First-principles data

In3P2As in P3m1 / PET-OMAD-S (machine-learned potential) / average volume per atom: 26.3 Å³ per atom
Zr₂CaSr₂O₇ in I4mm, No. 107 / PBE / crystallographic density Dx: 4.714 g/cm^3 / nearest-neighbor distance averaged over all atoms: 2.185 Å / unit-cell parameter a: 4.161 Å / c lattice constant: 20.75 Å / average distance from the Zr site to its 6 nearest neighbors: 2.087 Å
iridium (Ir) / LDA / mean density of states in a window of roughly ±0.2 eV centred on EF: 0.896 states/eV per atom / Fermi velocity averaged over the Fermi surface: 8.038 10⁵ m/s
lithium indium oxide (LiInO₂) in I4₁/amd, No. 141, +1.5% biaxial strain in the (001) plane / r2SCAN+rVV10 (remark: doubtful) / mh* (harmonic average over directions): 1.133 mₑ
ordered EuSe₀.₅Te₀.₅ in R3̄m, No. 166, +1.6% biaxial strain in the (0001) plane / PBE / strain perpendicular to the (0001) plane: -1.320 %
α-lithium metaaluminate, +1% biaxial strain in the (0001) plane / PBEsol / lowest zone-centre optic mode frequency (negative when imaginary): 247.8 1/cm / ε∞ (isotropic average): 3.130
α-Ga₄GeO₈, +4.5% shear strain between [010] and [001] / LDA / mh* (harmonic average over directions): 2.972 mₑ
CsMgF3 in Pm-3m / r2SCAN / ε(0): 7.1
SnMnAg₂ in Fm3̄m, No. 225 / PET-OMat-S (machine-learned potential) / elastic stiffness coefficient c11: 72.26 GPa / elastic stiffness coefficient c12: 88.70 GPa / elastic stiffness coefficient c44: 36.05 GPa
ZrBaSb₆ in C2/m, No. 12, +1.2% biaxial strain in the (001) plane / PET-MAD-S 1.6 (machine-learned potential) / average volume per atom: 32.3 Å³ per atom
TaCu in R-3m / PET-OMAD-S (machine-learned potential) / lowest zone-centre optic mode frequency (negative when imaginary): 107.3 1/cm
germanium (Ge) / PBEsol / average volume per atom: 22.8 Å³ per atom [expt.: volume 22.64 Å³/atom (298 K, diffraction)]
AlGa₂In₃N₆ in P3m1, No. 156 / PBEsol (remark: doubtful: the gap is so narrow that the bands may be inverted) / electron band mass: 0.06 mₑ
ordered In₀.₂₅Ga₀.₇₅N in Pm, No. 6, +1% uniaxial strain along [010] / GFN1-xTB (tight binding) / E_strained − E_unstrained: 0.557 meV/atom / uniaxial stress (tension positive): 1.256 GPa
ordered Sn₀.₅Si₀.₅O₂ in C2, No. 5, at 1.5 GPa / PBE / average volume per atom: 17.4 Å³ per atom
CsCl-type rubidium bromide, +0.75% uniaxial strain along [110] / PBEsol / average volume per atom: 33.9 Å³ per atom [expt.: unstrained RbBr (Fm-3m): volume 40.65 Å³/atom (diffraction)]
TiO2 in P6222 / PBE / average volume per atom: 20.2 Å³ per atom [expt.: TiO2 (P42/mnm): volume 10.39 Å³/atom (300 K, diffraction)]
rocksalt lanthanum arsenide in Fm3̄m, No. 225, +1% uniaxial strain along [111], other dimensions held / PBEsol / lowest zone-centre optic mode frequency (negative when imaginary): 126.0 1/cm
CoPtNi2 in R-3m / PBE / crystallographic density Dx: 12.43 g/cm^3 / nearest-neighbor distance averaged over all atoms: 2.504 Å / unit-cell parameter a: 2.623 Å / c lattice constant: 24.97 Å / average distance from the Co site to its 12 nearest neighbors: 2.544 Å
lithium metatitanate (Li₂TiO₃) in C2/c, No. 15, -2.4% biaxial strain in the (001) plane / CHGNet 0.3.0 (machine-learned potential) / E_strained − E_unstrained: 6.177 meV/atom / average in-plane stress (tensile positive): -4.773 GPa
Al₂BiLaO₆ in R32, No. 155 / MACE-MPA-0+D3(BJ) (machine-learned potential) / formation energy per atom: -2.94 eV per atom
ordered Ge₀.₅Si₀.₅O₂ in P2₁/c, No. 14 / PET-OMAD-S (machine-learned potential) / average volume per atom: 8.6 Å³ per atom
α-cristobalite germanium oxide in P4₁2₁2, No. 92, +1% uniaxial strain along [110], other dimensions held / PBEsol / nearest-neighbor distance averaged over all atoms: 1.753 Å / shortest center-to-vertex distance in the Ge coordination polyhedron: 1.753 Å / longest Ge bond length in the first coordination shell: 1.756 Å
TiHfPb₂O₆ in P4/mmm, No. 123, at 8 GPa / HSE06 / calculated lowest direct band-gap energy E_dir: 2.812 eV